| Formula | Symmetry | measured | Functional | K$_{0}$ [GPa] |
|---|---|---|---|---|
| cubic Cd$_{4}$Te$_{3}$Se | P-43m | - | r2SCAN+rVV10 | 45 |
| monoclinic CaLaCrTiO$_{6}$ | Pc | - | r2SCAN+U | 191 |
| orthorhombic KGe$_{2}$N$_{3}$ | Cmc2$_{1}$ | - | DFT-r2SCAN | 157 |
| rhombohedral LuSc(BO$_{3}$)$_{2}$ | R-3 | - | DFT-r2SCAN | 168 |
| hexagonal Nb$_{3}$GaC$_{2}$ | P6$_{3}$/mmc | - | DFT-r2SCAN | 219 |
| rhombohedral Al$_{2}$AsP | R3m | - | DFT-r2SCAN | 83 |
| triclinic NiAsO$_{3}$ | P-1 | - | r2SCAN+U | 98 |
| LaIrO4 | P21/c | - | DFT-r2SCAN | 139 |
| trigonal Lu$_{3}$P$_{2}$Se | P-3m1 | - | DFT-r2SCAN | 93 |
| rhombohedral Sr$_{4}$MgIn$_{3}$ | R-3m | - | DFT-r2SCAN | 28 |
| alpha-MoB | - | bulk modulus 311 GPa (powder, angle-dispersive X-ray diffraction in a diamond anvil cell) | DFT-PBEsol | 330 |
| BaZn2Sb2 | Pnma | - | DFT-r2SCAN | 46 |